First-principles data

Calculations on MoS2Se2W (space group P3m1) with r2SCAN+D3(BJ) yield a computed energy band gap of 0.95 eV. Experimentally, MoS2Se2W (alloy, P63/mmc) has an optical gap of 1.74 eV (nanostructure, UV-Vis absorbance).

Calculations on GeMnTe3 (space group R-3) (spins alternating (10-10) planes) with HSE06 yield a computed energy band gap of 0.00 eV.